Computed values

rhombohedral Al7N2P5 in R3m, rhombohedral | DFT-PBEsol (remark: without LO-TO splitting) | highest-frequency Γ mode without LO–TO splitting: 715 cm⁻¹
triclinic Zn2Ge2P2SbAs in P1, triclinic | MACE-MPA-0+D3(BJ) (machine-learned potential) (remark: without LO-TO splitting) | highest-frequency Γ mode without LO–TO splitting: 350 cm⁻¹
Y2GeO5 in Cmc21, -1% biaxial strain in the (001) plane | DFT-PBEsol (remark: without LO-TO splitting) | highest-frequency Γ mode without LO–TO splitting: 826 cm⁻¹
tetragonal CdZn3Te4 in P-4m2, tetragonal, (001) plane strained biaxially by +1.6%, remaining dimensions unchanged | DFT-PBEsol (remark: without LO-TO splitting) | highest-frequency Γ mode without LO–TO splitting: 184 cm⁻¹
CsCuC2 in P4/mmm | DFT-PBEsol (remark: without LO-TO splitting) | highest-frequency Γ mode without LO–TO splitting: 1954 cm⁻¹; vs lab value: CsCuC2 (P42/mmc): highest zone-centre phonon 1945 cm⁻¹ (powder, Raman)
Ca2Hf3O8 in C2/m, +0.75% shear strain between [100] and [010] | DFT-r2SCAN (remark: without LO-TO splitting) | highest-frequency Γ mode without LO–TO splitting: 661 cm⁻¹
tetragonal Hg4S2SeTe in I-42m, tetragonal | Stillinger-Weber (force field) (remark: without LO-TO splitting) | highest-frequency Γ mode without LO–TO splitting: 335 cm⁻¹
Ti4In3 in P6/mmm | HSE03 (remark: without LO-TO splitting) | highest-frequency Γ mode without LO–TO splitting: 275 cm⁻¹
tetragonal MgBaSi in P4/nmm, tetragonal | DFT-PBEsol (remark: without LO-TO splitting) | highest-frequency Γ mode without LO–TO splitting: 303 cm⁻¹
tetragonal Pd5Cd in P4/mmm, tetragonal | DFT-PBEsol (remark: without LO-TO splitting) | highest-frequency Γ mode without LO–TO splitting: 217 cm⁻¹
La2Ag3AuSi4 in C222 | DFT-r2SCAN (remark: without LO-TO splitting) | highest-frequency Γ mode without LO–TO splitting: 425 cm⁻¹
YLuPAsO8 in I-4m2 | DFT-r2SCAN (remark: without LO-TO splitting) | highest-frequency Γ mode without LO–TO splitting: 1050 cm⁻¹
NiAs-type niobium monosulfide | DFT (LDA) (remark: without LO-TO splitting) | highest-frequency Γ mode without LO–TO splitting: 408 cm⁻¹
cubic AuAl in Pm-3m, cubic, at the lattice parameters of PdAl | EAM (force field) (remark: without LO-TO splitting) | highest-frequency Γ mode without LO–TO splitting: 213 cm⁻¹
monoclinic SrInClBr2 in P21/m, monoclinic | DFT-r2SCAN (remark: without LO-TO splitting) | highest-frequency Γ mode without LO–TO splitting: 185 cm⁻¹
MnPd8 in I4/mmm | MACE-MPA-0 (machine-learned potential) (remark: without LO-TO splitting) | highest-frequency Γ mode without LO–TO splitting: 190 cm⁻¹